A neutral S vacancy (4-fold site) in CoVS3 in P21/m (30-atom cell) was studied in LDA, where its total spin moment per cell equals 0.015 Bohr magnetons and its largest on-site spin moment equals 0.010 Bohr magnetons.
Within HSE06, orthorhombic HgZn₄S₄Se in #44 is found to have a calculated energy gap of 2.17 eV.
Cadmium at the magnesium position (next to 7 Ag, 4 Mg and 3 Pd) in trigonal Mg₄Pd₂Ag₃ in #164 (1 in 16) was studied in PBEsol, where its density of states within about 0.4 eV of the Fermi energy equals 0.343 states/eV per atom.
Within PBEsol, Ti3CrN4 in R-3m is found to have a density of states within about 0.2 eV of the Fermi energy of 0.367 states/eV per atom, a degree of spin polarisation around E_F of -9.33 %, a G_H of 192.7 GPa, a Young's modulus (Voigt–Reuss–Hill average) of 475.3 GPa, an elastic constant C11 of 557.4 GPa and an elastic constant C12 of 166.1 GPa.
Hf4TiC5 in I4/m was studied in PBEsol, where its compression modulus equals 249 GPa.
cubic YPo in #225 was studied in r²SCAN, where its density of states within about 0.2 eV of the Fermi energy equals 0.648 states/eV per atom and its mean Fermi speed equals 7.216 10⁵ m/s.
Within rev-vdW-DF2, triclinic SrNi₁₀Au₂B₆ in #1 (far pair) is found to have a density of states within about 0.4 eV of the Fermi energy of 0.462 states/eV per atom.
A neutral Mn vacancy in MnGeO3 in Cmcm (30-atom cell) was studied in PBEsol (remark: not the ground state), where its calculated widest band gap in the vicinity of the Fermi level equals 0.626 eV and its calculated ε(lowest unoccupied) − ε(highest occupied) equals 0.000 eV.
the tetragonal BaIr₂B₂ (101) surface in #139 (3.7 Å film) was studied in r²SCAN (remark: doubtful), where its density of states within about 0.2 eV of the Fermi energy equals 0.524 states/eV per atom.
Within r²SCAN, a neutral silver monovacancy in cubic Ni₄AgIn in #216 (24-atom cell) (remark: not the ground state; doubtful) is found to have a density of states within about 0.4 eV of the Fermi energy of 1.032 states/eV per atom.
Within PBEsol+DMFT, the tetragonal ZrPd₃ (100) surface in #139 (7.9 Å film) is found to have a largest lasting magnetic moment of any d shell in the paramagnetic regime of 0.015 Bohr magnetons, a largest instantaneous d-shell moment m_inst of 0.743 Bohr magnetons and a m*/m_band of 1.009.
the hexagonal Au₃Ag₃Al₂ (101̄0) surface in #189 (18.8 Å film) was studied in HSE06, where its density of states within about 0.2 eV of the Fermi energy equals 0.252 states/eV per atom.
orthorhombic In₄HgSe₃ in #31 was studied in HISS, where its density of states within about 0.4 eV of the Fermi energy equals 0.027 states/eV per atom.
Within HSEsol, a (110) thin film of AgBr (about 14 Å thick, with Na for the outermost Ag) is found to have a calculated smallest direct gap of 2.688 eV.
Within PBEsol, orthorhombic Cs₂AuP in #63 is found to have a m_e* of 0.37 m0.
Within PBE0, lead at the silver position in tetragonal AgFeS₂ in #122 (1 in 16) (remark: doubtful) is found to have a calculated widest band gap in the vicinity of the Fermi level of 1.787 eV, a calculated ε(lowest unoccupied) − ε(highest occupied) of 1.787 eV and a total spin moment per cell of 1 Bohr magnetons. In the lab, AgFeS2 (I-42d) shows a band gap of 0.88 eV (nanostructure, optical measurements on nanowire ensembles).